Sc4PdGa3 (Pmm2), neutral C interstitial, 32-atom cell / optB88-vdW / mean density of states in a window of roughly ±0.4 eV centred on EF: 0.735 states/eV per atom
(010)-oriented CuRuO₄ surface (P2₁/c), 8.7 Å film / GGA-PBEsol / surface formation energy: 0.8 J/m^2
BiLa₄As₂Se (P2/m), neutral antisite As on the Se sublattice, 32-atom cell / HSE06 / mean density of states in a window of roughly ±0.4 eV centred on EF: 0.234 states/eV per atom
Ba4GaO (Pmn21), (100) surface, 10.6 Å film / r²SCAN / mean density of states in a window of roughly ±0.2 eV centred on EF: 0.583 states/eV per atom
(101)-oriented Ga₃NiRh₂ surface (P4/mmm), 11.3 Å film / GGA-PBEsol / mean density of states in a window of roughly ±0.2 eV centred on EF: 0.624 states/eV per atom
Ga₃Co₂V (P4/mmm) / LDA / mean density of states in a window of roughly ±0.4 eV centred on EF: 0.680 states/eV per atom
CoFeAs₄ (P2/m), Si-on-As substitution (next to 1 As, 2 Co and 1 Fe), 1 in 16 / GGA-PBEsol (remark: doubtful: the average over energy may be far from the value at the Fermi level itself, and can even change the other way) / mean density of states in a window of roughly ±0.4 eV centred on EF: 0.381 states/eV per atom
Sr4Pd5Zn3 (P-6m2) / HISS / mean density of states in a window of roughly ±0.4 eV centred on EF: 0.302 states/eV per atom
Ni₂Co₅, slab model of the (001) surface, about 11 Å thick ({210} on the underlying cubic axes), with Cu for the outermost Co / GGA-PBEsol / calculated bandgap: 0.0 eV
NiTi₂ (I4/mmm) / r2SCAN+rVV10 / volume: 14 Å³/atom [lab value: NiTi2 (Fd-3m): volume 15.11 Å³/atom (diffraction)]
Al₆Mn (Cmcm), Pt-on-Mn substitution, 1 in 6 / r²SCAN / mean density of states in a window of roughly ±0.4 eV centred on EF: 0.290 states/eV per atom
IrRu₃ (P6₃/mmc) / LDA / mean density of states in a window of roughly ±0.2 eV centred on EF: 0.866 states/eV per atom